First-principles data

monoclinic TiSnSe₂Te₂ (P2/m); PBEsol+SOC; theoretical band gap Eg 0.0 eV
Sr2Sb2O7 (C2/m); DFT-PBEsol; theoretical band gap Eg 2.2 eV; vs experiment: Sr2Sb2O7 (Imma): band gap = 3.86 eV
trigonal YCuS₂ (P3m1); mBJ; theoretical band gap Eg 1.8 eV
tetragonal NiAl₄ (I4/m), -2.4% isotropic strain within the (001) plane; DFT-HSE06; theoretical band gap Eg 0.0 eV
monoclinic Hf₂Ag₂ZnF₁₄ (C2/m); DFT-HSE06; theoretical band gap Eg 0.9 eV
rhombohedral HgIn₄P₄S (R3m); DFT-HSE06; theoretical band gap Eg 1.2 eV
B1 hafnium nitride, +2.4% uniaxial strain parallel to [111]; revTPSS; theoretical band gap Eg 0.0 eV; vs experiment: unstrained HfN (Fm-3m): band gap = 0 eV (a metal, no gap)
trigonal K₂TiN₂ (P3̄m1), +2.4% isotropic strain within the (0001) plane; N12-SX; theoretical band gap Eg 0.0 eV
orthorhombic IrCuAl₂ (Cmme), -0.8% uniaxial strain parallel to [010]; HSEsol; theoretical band gap Eg 0.0 eV
tetragonal calcium titanate (I4/mcm), +0.75% shear, axes [100] and [001]; r2SCAN0; theoretical band gap Eg 4.9 eV; vs experiment: unstrained CaTiO3 (Pnma): band gap = 3.4 eV (single crystal)
orthorhombic ordered In₁.₅Ga₀.₅NAs (Pmm2); DFT-r2SCAN; theoretical band gap Eg 0.0 eV
α-MnMoO4-type chromium vanadate (C2/m), at p = 1.5 GPa; DFT-HSE06; theoretical band gap Eg 3.3 eV; vs experiment: CrVO4 (orthorhombic CrVO4-type (phase III), Cmcm) at ambient pressure: band gap = 2.62 eV (powder, 300 K, optical absorption)
hexagonal CeSn (P6₃/mmc); DFT-PBEsol; theoretical band gap Eg 0.0 eV
triclinic C₄H₅N₃O₅ (P1̄), +0.75% isotropic strain within the (001) plane; HSE06+D3; theoretical band gap Eg 3.8 eV
tetragonal ordered CuGeS₀.₅Se₁.₅ (I4/mmm), at p = 4 GPa; DFT-HSE06; theoretical band gap Eg 0.0 eV
trigonal KNaPH (P3m1); DFT-HSE06; theoretical band gap Eg 1.8 eV
orthorhombic FeTi₂Si₂ (Immm), +1.5% shear, axes [001] and [010]; DFT-PBEsol; theoretical band gap Eg 0.0 eV
triclinic C₂₀H₁₆Cl₄Cu₄As₄ (P1̄); DD-RSH-CAM; theoretical band gap Eg 3.0 eV
TiSSe, 2D sheet, uniaxially strained in-plane by +4%, normal to a shortest lattice vector, remaining dimensions unchanged; WC; theoretical band gap Eg 0.0 eV
tetragonal Ba₂Au₄CuGe₃ (P4̄m2); v2-sregTM; theoretical band gap Eg 0.0 eV
tetragonal BaSr₂ZnSb₂O (I4mm); DFT-HSE06; theoretical band gap Eg 0.0 eV
C12H8Br2AuN4 (P-1); HSE06+D3(BJ) (remark: doubtful: a missing or small moment may come from starting with too little spin, or none); theoretical band gap Eg 0.0 eV
tetragonal Rb₃NiO₂ (P4₂/mnm); DFT-PBEsol; theoretical band gap Eg 0.0 eV
orthorhombic Rb₂NaFeBr₆ (Immm), uud state; DFT-PBEsol (remark: doubtful); theoretical band gap Eg 0.4 eV
rhombohedral KScC₂O₆ (R3̄); MN15; theoretical band gap Eg 8.0 eV
monoclinic Pd₂PtGa₂ (C2); DFT (LDA); theoretical band gap Eg 0.0 eV
tetragonal NbW₇ (P4/mmm), at p = 12 GPa; HISS+SOC; theoretical band gap Eg 0.0 eV
trigonal RuCu₃Al₆ (P3m1); DFT-HSE06; theoretical band gap Eg 0.0 eV
cubic NaBa₂O₆Br (Fm3̄m); PBE0@PBE; theoretical band gap Eg 3.4 eV
La3Rh2ZnGa2 (Imm2); DFT-PBEsol; theoretical band gap Eg 0.0 eV
triclinic C₄H₅F₃O₃ (P1̄), at p = 6 GPa; HSE06+D3; theoretical band gap Eg 6.7 eV
monoclinic Sr₃Mg₂P₄ (C2/m), +2% biaxial strain parallel to (100), zero out-of-plane strain; r2SCAN0 (remark: doubtful); theoretical band gap Eg 1.4 eV